Calculated properties

HSbTi3 (Pm-3m, No. 221) / DFT (r2SCAN) / bulk modulus B_0: 132 GPa
Cd2Ir2O7 pyrochlore / DFT (PBEsol) / bulk modulus B_0: 188 GPa
CdTe2Zn (I-42d, No. 122), start: r²SCAN / GW (G₀W₀@r2SCAN) / calculated energy band gap: 2.08 eV
(110)-oriented AgInMg2Te4 surface (I-42m, No. 121) / DFT (r2SCAN) / γ_surf: 0.33 J/m2
Li2O9W2Zn2 (P-3c1, No. 165) / hybrid DFT (HSE06) / formation enthalpy: -2.02 eV/atom
(21-32)-oriented Al2GaTi3 surface (P-3m1, No. 164) / DFT (r2SCAN) / γ_surf: 1.65 J/m2
La3Sb2Te (Immm) / r2SCAN+rVV10 / bulk modulus B_0: 59 GPa
chalcopyrite CdSnAs2 (I-42d) / r2SCANh / calculated energy band gap: 0.36 eV; vs lab value: band gap = 0.26 eV (chalcopyrite, 0 K)
LaNbO4 (I41/a), (010) surface / DFT (r2SCAN) / valence band maximum below the vacuum level: 7.15 eV
NZr (P63/mmc, No. 194), neutral missing nitrogen atom, nitrogen-rich environment / DFT (r2SCAN) / formation energy E_f: 4.25 eV
Co7Pt (Fm-3m) / DFT (PBEsol) / largest site-resolved magnetic moment: 1.82 Bohr magnetons / μ_0M_s: 1.56 T / spin polarization ratio at the Fermi energy (absolute value): 73 % / FM stabilisation energy against the most favourable competing order: 88 meV per magnetic atom
(001)-oriented BePt2V surface (P4/mmm, No. 123), sites: 2 / RPA, on RPBE's structures / ΔE_ads of CO at the RPA level: -0.48 eV
CeS4Tl5 (C2/m, No. 12) / DFT (r2SCAN) / formation enthalpy: -0.94 eV/atom
BiSc4Te3 (P63/mmc, No. 194) / r2SCAN+rVV10 / net spin moment: 0.00 Bohr magnetons per atom
Pb5Cu10Hg3Zn2S20 (C2), (11-4) surface / DFT (r2SCAN) / γ_surf: 0.31 J/m2
Cd3Mg2Se5 (I-4m2, No. 119) / DD-r2SCANH with spin-orbit coupling / excess of the smallest direct bandgap over the fundamental bandgap at the DD-r2SCANH level: 0.00 eV
In4As3P (Pmm2), interstitial Ca / r2SCAN+rVV10 / relaxation volume of one Ca interstitial: 34.0 Å3 / difference in total cell magnetic moment (with minus without one interstitial Ca atom): 0.00 Bohr magnetons
BaLa2PdO5 (P4/mbm) / TASK / calculated energy band gap: 2.85 eV
C15 Laves phase BaPd2, neutral missing palladium atom, palladium-rich environment / DFT (r2SCAN) / formation energy E_f: 1.61 eV
ClF71Se12 (P1, No. 1) / optB86b-vdW / net spin moment: 0.00 Bohr magnetons per atom
MgAl2S4 (Imma), (001) surface / DFT (r2SCAN) / γ_surf: 0.38 J/m2
chalcopyrite CuInS2 (I-42d), no spin / DFT (r2SCAN) / average volume per atom: 21.2 Å³/atom; vs lab value: CuInS2 (I-42d): volume = 21.20 Å³/atom (diffraction)
(100)-oriented B4MoTa2Ti3 surface (Amm2, No. 38) / DFT (r2SCAN) (remark: on the TiTa2Mo side of (100), with the saddle 1.00 eV below the gas) / r2SCAN E_act for surface dissociation of H2O (gas-phase initial state): 0.00 eV
Sb2OF8 (C2/c) / r2SCAN+rVV10 / bulk modulus B_0: 25 GPa
BaIrSr (P21/m, No. 11) / r2SCAN+rVV10 / formation enthalpy: -0.19 eV/atom
AlGaMgO4 (P4122, No. 91) / a fit to the RPA's screening (on r2SCAN's bands) / inverse range of the dielectric screening: 1.46 Å⁻¹
SeTi (P-6m2, No. 187) / r2SCAN+rVV10 / net spin moment: 0.00 Bohr magnetons per atom
AgGe16O48Sn7 (C2, No. 5) / DFT (r2SCAN) / formation enthalpy: -1.66 eV/atom
(011)-oriented monoclinic O3V2 surface / r2SCAN+U / H2O adsorption energy (ΔE_ads) at a cationic metal or metalloid center: -1.20 eV / CO adsorption energy (ΔE_ads) at a cationic metal or metalloid center: -0.92 eV / adsorption energy difference (CO minus H2O) at a metal or metalloid cation site: 0.28 eV
(10-10)-oriented BaCu2Pt3 surface (P6/mmm, No. 191) / DFT (r2SCAN) / γ_surf: 1.43 J/m2
As2Co2O8Sr (P-1, No. 2) / r2SCAN+U / G: 36 GPa / modulus of elasticity in tension: 92 GPa
Ag3AuTe2 (I4132), neutral Ag vacancy / r2SCAN+rVV10 / vacancy-induced change in total magnetic moment: 0.00 Bohr magnetons